Crystal  Symmetry  Method  Remark  Volume [Å³ per atom]  expt.
Gd2GeNi8Si  Immm, orthorhombic  MACE-MPA-0 (machine-learned potential)  -  14.0  -
Li2ZnSiSeSTe2  P1  PET-MAD-S 1.6+D3(BJ) (machine-learned potential)  -  23.8  -
AgCuSc2Sr2Te6  Amm2, orthorhombic  r2SCAN  -  28.8  -
Co2AgAl4  R-3m  EAM (force field)  doubtful: it relaxed to a cell whose proportions differ from the given one's by over 8%  15.1  -
tantalum tungsten germanide Ta2WGe6  C222, orthorhombic  PBEsol  -  15.5  -
BGaInP3  Cm, monoclinic  HSE06  -  18.5  -
magnesium silver bismuth antimonide Mg4Ag4BiSb3  I4mm, tetragonal  MACE-MPA-0 (machine-learned potential)  -  22.8  -
α-cristobalite germanium(IV) oxide  P41212, tetragonal  MACE-MPA-0 (machine-learned potential)  -  16.1  GeO2 (P42/mnm): volume 9.26 Å³/atom (diffraction)
Co-Pt-Al compound Co2PtAl4  C2/m, monoclinic  PBEsol  -  13.4  -
CdGeO6Te  P312, trigonal  PBEsol  -  12.0  -
niobium vanadium carbide Nb4VC5  C2/m, monoclinic  MACE-MPA-0 (machine-learned potential)  -  11.0  -
Sc-Au-Al compound Sc2AuAl3  P63/mmc, hexagonal  PET-OMAD-S (machine-learned potential)  -  17.5  -
Nb-Ni-Al compound NbNi2Al  P4/mmm, tetragonal  MACE-MPA-0 (machine-learned potential)  -  13.1  -
Cr2In4SSe7  Cm, monoclinic  r2SCAN  -  24.9  -
silver gallium aluminum telluride Ag2GaAlTe4  Fmm2, orthorhombic  PET-OMAD-S (machine-learned potential)  -  30.1  -
zirconium germanide Zr2Ge  I4/mcm, tetragonal  MACE-MPA-0 (machine-learned potential)  -  20.1  -
SrPt2ZnGe  I-4m2  PET-OMAD-S (machine-learned potential)  -  19.5  -
Ag-Sn compound Ag3Sn  Imm2, orthorhombic  r2SCAN  -  19.0  Ag3Sn (Pmmn): volume 18.49 Å³/atom (diffraction)
Y4Hf3  I4/mmm  PET-OMAD-S (machine-learned potential)  -  26.2  -
Cu2S3Si  Imm2, orthorhombic  HSE06  -  17.8  -
Ba3Bi2Na3Sb  P-62m, hexagonal  PBEsol  -  35.5  -
Ru-Zn-Cd compound RuZnCd5  Immm, orthorhombic  r2SCAN  -  19.7  -
magnesium cadmium telluride MgCdTe2  I-42d, tetragonal  PBEsol  -  33.7  -
lithium tantalum ruthenium silicide LiTaRuSi  F-43m, cubic  PBEsol  -  13.4  -
MnAu6Ag2  C2/m  r2SCAN  -  17.2  -
Mg-Rh-Ag compound Mg6RhAg  I4/mmm, tetragonal  PET-OMat-S (machine-learned potential)  -  19.5  -
CGeSi5Sn  P222, orthorhombic  PET-OMAD-S (machine-learned potential)  -  18.8  -
Mo3SSe4Te  Cm, monoclinic  rev-vdW-DF2  -  21.0  -
Co-Pt compound CoPt2  I4/mmm, tetragonal  PET-OMat-S (machine-learned potential)  -  14.2  -
BeGe2MgP3Sb  P1, triclinic  SevenNet-l3i5 (machine-learned potential)  -  21.9  -
Al4Co4Rh2Ru2TaTi3  Fmm2, orthorhombic  PET-OMat-S (machine-learned potential)  -  13.5  -
As2Ga3InSb2  P-4m2, tetragonal  HSE06  -  27.2  -